Li6CdCl8 (Fm-3m); HSE06 hybrid DFT; calculated bandgap: 5.7 eV
AlBN2 (P3m1), (11-20) surface, 4.3 Å film; HSE06 hybrid DFT; calculated bandgap: 3.1 eV
Co-Cu compound CoCu$_{3}$ (Pm-3m), (1 1 1)-oriented surface, 8.2 Å thick; PW91; calculated bandgap: 0.0 eV
α-SnO (P4/nmm), sheet, 2 layers; DFT-LDA; calculated bandgap: 1.0 eV [experimental value: SnO (P4/nmm): optical gap = 4.2 eV (nanostructure, 1 layer, electron energy-loss onset)]
D019 YAl$_{3}$(0001) (P6$_{3}$/mmc), 9.1 Å thick; DFT (PBEsol); calculated bandgap: 0.0 eV
magnesium scandium hafnium oxide (MgSc$_{6}$HfO$_{12}$) (C2); DFT (PBE); calculated bandgap: 3.9 eV
HfSi$_{2}$C$_{3}$(1 1 0) (Cmc2$_{1}$), 9.9 Å thick; r2SCAN meta-GGA; calculated bandgap: 1.0 eV
cadmium zinc sulfide (CdZnS$_{2}$) (R3m), (11-20)-oriented surface, 4.0 Å thick; WC; calculated bandgap: 2.7 eV
ScAlO$_{3}$ perovskite(0 0 1) (Pnma), 9.9 Å thick; DFT (PBE); calculated bandgap: 3.5 eV
Ge4STeSe2 (Pm); rVV10; calculated bandgap: 0.7 eV
Mo-Fe-Al compound MoFeAl$_{6}$ (C2/m); DFT-LDA; calculated bandgap: 0.0 eV
NaFeAs (P4/nmm), (100) surface, 5.9 Å film; r2SCAN meta-GGA (remark: doubtful); calculated bandgap: 0.0 eV
lithium bismuth antimonide (Li$_{9}$Bi$_{2}$Sb) (Immm), (0 0 1)-oriented surface, 14.0 Å thick; r2SCAN+D3(BJ); calculated bandgap: 1.2 eV
Ag-Al compound AgAl$_{3}$ (P-6m2), (11-20)-oriented surface, 13.0 Å thick; DFT-LDA; calculated bandgap: 0.0 eV
MgGeP$_{2}$ (Pna2$_{1}$); HSE06 hybrid DFT; calculated bandgap: 2.2 eV [experimental value: MgGeP2 (sphalerite, F-43m): band gap = 2.0 eV]
NaHg$_{2}$SI (P4/mmm); DFT (PBE); calculated bandgap: 0.0 eV
NbSi2, (0001) film, about 9 Å thick, with Ti for the outermost Nb; DFT (PBE); calculated bandgap: 0.0 eV
lead bromide (PbBr$_{2}$) (Pnma), two-dimensional crystal, 2-layer; HSE06@PBE; calculated bandgap: 3.5 eV
Cd$_{2}$PI(11-20) (P3m1), 4.3 Å thick; GLLB-SC; calculated bandgap: 4.1 eV
thallium bismuth sulfide (TlBiS$_{2}$) (R-3m), (11-20)-oriented surface, 8.2 Å thick; DFT (PBEsol); calculated bandgap: 1.4 eV [experimental value: bulk TlBiS2 (R-3m): band gap = 0.4 eV]
AgInTe$_{2}$ chalcopyrite(1 1 0), 9.0 Å thick; DFT (PBE); calculated bandgap: 1.1 eV [experimental value: bulk AgInTe2 (I-42d): band gap = 1.0 eV]
Zr-Pt-Zn compound Zr$_{4}$PtZn, (100) thin film, ~11 Å thick ({001} of the parent tetragonal lattice); DFT-LDA; calculated bandgap: 0.0 eV
In$_{4}$TeSe$_{2}$S (Cm), two-dimensional crystal, 2-layer; HSE06@PBE; calculated bandgap: 1.6 eV
rock-salt CsCl (Fm-3m), (001) surface, 10.4 Å film; DFT (PBE); calculated bandgap: 4.7 eV [experimental value: bulk CsCl (Pm-3m): band gap = 8.0 eV]
Ga$_{3}$P$_{2}$As(1 0 0) (I-4m2), 7.7 Å thick; HSE06@PBE; calculated bandgap: 1.7 eV
Co-Pt-Pd-Ni compound CoPtPdNi (P4mm), (1 1 0)-oriented surface, 7.5 Å thick; DFT (PBE); calculated bandgap: 0.0 eV
HfNF(1 0 0) (Pmn2$_{1}$), 8.3 Å thick; DFT (PBE); calculated bandgap: 1.9 eV
Ir-Co-Al compound IrCoAl$_{2}$ (Fm-3m), (1 1 0)-oriented surface, 8.3 Å thick; WC; calculated bandgap: 0.0 eV
rhombohedral Bi2Se3 (R-3m); r2SCAN+D3(BJ); calculated bandgap: 0.6 eV [experimental value: band gap = 0.27 eV (tetradymite, 298 K)]
lithium magnesium arsenide (LiMgAs) (P4/nmm), (1 0 0)-oriented surface, 7.9 Å thick; PBE+D3(BJ) (remark: doubtful: the gap is so narrow that the bands may be crossed or inverted); calculated bandgap: 0.1 eV
palladium tantalum niobium sulfide (PdTaNbS$_{6}$) (Cm); DFT (PBEsol); calculated bandgap: 0.0 eV
BN (P-6m2), two-dimensional crystal, 2-layer; revPBE; calculated bandgap: 4.5 eV [experimental value: BN (P-6m2): optical gap = 6.1 eV (film, 1 layer, 10 K, deep-UV reflectance and photoluminescence)]